Compound & Space group & Functional & Volume [Å³/atom] & experiment \\
\hline
intermetallic NbPd & P4/mmm, tetragonal & r²SCAN & 16 & - \\
Rh2Al3In3 & Pmc21 & PET-OMat-S (machine-learned potential) & 19 & - \\
gold indium bismuth antimonide Au3In3BiSb2 & P3m1, trigonal & PBEsol & 25 & - \\
cobalt indium oxide Co4InO8 & F-43m, cubic & PBEsol & 10 & - \\
CaPbMo2O8 & I-4 & PBEsol & 14 & - \\
ordered YGa0.2Al0.8 & P4/mmm, tetragonal & PBEsol & 22 & - \\
Sc4GaC2Sb & P-6m2 & r²SCAN & 18 & - \\
ordered Hf0.5Zr0.5STe & P2/m, monoclinic & MACE-MPA-0+D3(BJ) (machine-learned potential) & 26 & - \\
ZrTaNi4 & F-43m & BEEF-vdW & 14 & - \\
gold silver sulfide AuAg2S2 & I4/mmm, tetragonal & MACE-MPA-0 (machine-learned potential) & 22 & - \\
ZrNi2Sn & P63/mmc & r2SCAN+rVV10 & 16 & ZrNi2Sn (Fm-3m): volume = 15.38 Å³/atom (diffraction) \\
AgPbTeF & P4/nmm, tetragonal & PBEsol & 22 & - \\